Simulation summary

Task: estimate the r²SCAN+D3(BJ) result for TeOBr₂ (space group No. 29) (remark: doubtful: it relaxed to a cell whose proportions differ from the given one's by over 8%; without LO-TO splitting).
Answer: ω_max(Γ) 741 cm⁻¹

Q: What does PET-OMat-S (machine-learned potential) give for WNi2 (space group Immm) (remark: without LO-TO splitting)?
A: The ω_max(Γ) is 256 cm⁻¹.

Q: What does HSE06 hybrid DFT give for CsSrH2F (space group P4/mmm) (remark: without LO-TO splitting)?
A: The ω_max(Γ) is 1019 cm⁻¹.

Task: estimate the HSE06+D3(BJ) result for moncheite (PtTe₂) (remark: without LO-TO splitting).
Answer: ω_max(Γ) 188 cm⁻¹

Task: estimate the DFT (PBEsol) result for Li2RhO2F (space group P-3m1) (remark: without LO-TO splitting).
Answer: ω_max(Γ) 577 cm⁻¹

Q: What does DFT (PBEsol) give for GaCuRhCa₂ (space group No. 44) (at 0.5 GPa) (remark: without LO-TO splitting)?
A: The ω_max(Γ) is 236 cm⁻¹.

Task: estimate the r2SCAN meta-GGA result for PtRhTa (space group No. 194) (on the lattice of TaRhCo) (remark: without LO-TO splitting).
Answer: ω_max(Γ) 281 cm⁻¹

Q: What does r²SCAN+D3(BJ) give for GaTe (space group No. 166) (+1.5% uniaxial strain along [11-20], other dimensions held) (remark: without LO-TO splitting)?
A: The ω_max(Γ) is 288 cm⁻¹.
Experimentally, unstrained GaTe (monoclinic layered, C2/m) has a highest zone-centre phonon of 280 cm⁻¹ (300 K, Raman spectroscopy).

Task: estimate the rVV10 result for Ba2SnI6 (space group C2/m) (remark: without LO-TO splitting).
Answer: ω_max(Γ) 114 cm⁻¹

Q: What does PET-OMat-S+D3(BJ) (machine-learned potential) give for Hg₄SSeTe₂ (space group No. 121) (remark: without LO-TO splitting)?
A: The ω_max(Γ) is 228 cm⁻¹.

Task: estimate the rVV10 result for CrO₂ (space group No. 160) (remark: without LO-TO splitting).
Answer: ω_max(Γ) 759 cm⁻¹
In experiments on CrO2 (P42/mnm), the highest zone-centre phonon is 682 cm⁻¹ (polarized Raman spectroscopy).

Q: What does HSE06+D3 give for PtLaI (space group No. 164) (+0.75% biaxial strain in the (0001) plane) (remark: without LO-TO splitting)?
A: The ω_max(Γ) is 167 cm⁻¹.

Q: What does DFT (PBEsol) give for AlZn₂Cu₃ (space group No. 65) (remark: without LO-TO splitting)?
A: The ω_max(Γ) is 304 cm⁻¹.

Q: What does SevenNet-l3i5 (machine-learned potential) give for InPt₂Mg (space group No. 139) (-3% biaxial strain in the (001) plane) (remark: without LO-TO splitting)?
A: The ω_max(Γ) is 284 cm⁻¹.

Q: What does DFT (PBEsol) give for Si5CGe4 (space group R3m) (-1% uniaxial strain along [0001]) (remark: without LO-TO splitting)?
A: The ω_max(Γ) is 742 cm⁻¹.

Task: estimate the Stillinger-Weber (force field) result for ZnHgSSe (space group No. 160) (-0.5% biaxial strain in the (0001) plane) (remark: without LO-TO splitting).
Answer: ω_max(Γ) 426 cm⁻¹

Task: estimate the DFT (PBEsol) result for TiLi₂K₂Se₄ (space group No. 21) (+0.75% shear strain between [100] and [001]) (remark: without LO-TO splitting).
Answer: ω_max(Γ) 448 cm⁻¹

Task: estimate the r2SCAN meta-GGA result for Mg₄KAs₃ (space group No. 166) (remark: without LO-TO splitting).
Answer: ω_max(Γ) 353 cm⁻¹

Q: What does EAM (force field) give for hexagonal close-packed Al (+2.4% shear strain between [1-100] and [0001]) (remark: without LO-TO splitting)?
A: The ω_max(Γ) is 290 cm⁻¹.

Q: What does r2SCAN meta-GGA give for TeO₂ (space group No. 43) (remark: without LO-TO splitting)?
A: The ω_max(Γ) is 762 cm⁻¹.
In the lab, TeO2 (P43212) shows a highest zone-centre phonon of 786 cm⁻¹ (single crystal, 85 K, Raman scattering).

Q: What does r2SCAN meta-GGA give for PbCd₂S₂Te (space group No. 44) (remark: without LO-TO splitting)?
A: The ω_max(Γ) is 290 cm⁻¹.

Task: estimate the r2SCAN meta-GGA result for AlInO₃ (space group No. 160) (at 12 GPa) (remark: without LO-TO splitting).
Answer: ω_max(Γ) 721 cm⁻¹

Task: estimate the DFT (PBEsol) result for ScRbSbH (space group No. 156) (remark: without LO-TO splitting).
Answer: ω_max(Γ) 1304 cm⁻¹

Q: What does r2SCAN meta-GGA give for Ga₃ZrHf₂ (space group No. 65) (remark: without LO-TO splitting)?
A: The ω_max(Γ) is 222 cm⁻¹.